Simulation summary

| Compound | Space group | Case | experiment | Theory | Remark | Theoretical band gap E$_g$ [eV] |
|---|---|---|---|---|---|---|
| HfO$_4$Zr | #115 | ε = -3% along [001], all other strain components zero | - | GW (G0W0 from LDA) | - | 5.82 |
| PtSSe | #156 | P3m1-ordered, unlike-pair fraction 12% | - | HSE06@PBE | doubtful: the step to a band edge, which was taken from another method's bands, may not hold here | 0.43 |
| B$_2$MgO$_6$Zr | #148 | (0001) biaxial strain, ε$_∥$ = -2.25%, ε$_⊥$ = 0 | - | HSE06@PBE | - | 6.58 |
| Hg$_2$STe | #156 | same cell size and shape as Cd$_2$STe | - | AM05 | - | 0.00 |
| BInN$_2$ | #156 | - | - | PBE | - | 0.79 |
| Ga5AlP3Sb3 | R3 | on the lattice of Ga5AlAs3Sb3 | - | PBEsol | - | 0.00 |
| AlGa$_3$O$_6$ | #146 | ε$_{biax}$ = -3% in the (0001) plane | Al0.5Ga1.5O3 (alloy, monoclinic beta, C2/m): band gap = 5.15 eV (film, XPS energy loss onset) | PBE0@PBE | - | 5.86 |
| MoNW | #160 | under 6 GPa pressure | - | AM05 | - | 0.00 |
| OPb | - | 2D form | - | HSE03 | - | 3.31 |
| Hf$_3$O$_8$Zr | #65 | - | - | SCAN | - | 3.94 |
| MoS$_3$SeTa | #156 | ε$_{biax}$ = +0.8% in the (0001) plane | - | PBEsol | - | 0.00 |
| anatase-type O$_2$Zr | #141 | - | O2Zr (monoclinic, P21/c): band gap = 5.83 eV (direct) | HSE06@PBE | - | 5.89 |
| O$_8$SnTi$_2$Zr | #44 | - | - | MS2 | - | 2.22 |
| NbV | #221 | - | - | WC | - | 0.00 |
| orthorhombic MgAg2SiTe4 | No. 40 | - | - | PBEsol+D3(BJ) | - | 0.00 |
| Sn3SeTe2 | P-3m1 | -2.25% biaxial strain in the (0001) plane, other dimensions held | - | r²SCAN | - | 0.00 |